Computed values

crystal	symmetry	case	method	result	experiment
La4AsTe3	Cmmm, no. 65	-	r2SCAN+rVV10	E_form -1.9 eV atom⁻¹	-
beta1-ZnPd	-	-	r2SCAN+rVV10	magnetization M 0.0 μB/atom	-
CrP2O7	P21, no. 4	-	HSE06 hybrid DFT	average volume per atom 12 A^3/atom	-
nickel sulfate (NiSO4)	Cmcm, no. 63	double counting: following, bands: r2scan, kelvin: 600	r2SCAN+DMFT at 600 K	proportion of the DMFT states at the poorer bandgap edge belonging to one kind of magnetic ion 65 %	-
SrBi2W4O16	C2/c	-	r2SCAN+rVV10	E_form -2.3 eV atom⁻¹	-
Zr2Co21B6	Fm-3m	-	r2SCAN meta-GGA	magnetization M 0.9 μB/atom	-
VAl2Se4	P-3m1, no. 164	-	r2SCAN+rVV10	average volume per atom 23 A^3/atom	-
Ti2Ge	I4/mcm, no. 140	(332) facet	r2SCAN meta-GGA	surface energy 2.1 J/m^2	-
ye'elimite (Ca4Al6O12(SO4))	I-43m	-	r2SCAN meta-GGA	magnetization M 0.0 μB/atom	-
Ca4SeS3	Pm-3m, no. 221	-	HSE06 hybrid DFT	calculated smallest valence-to-conduction band separation at the same k-point 3.29 eV	-
low clinoenstatite magnesium metasilicate	-	-	r2SCAN meta-GGA	average volume per atom 11 A^3/atom	volume 10.45 Å³/atom (diffraction)
SnGeO4	Cmmm, no. 65	(010) facet	r2SCAN meta-GGA	ionization energy 7.6 eV	-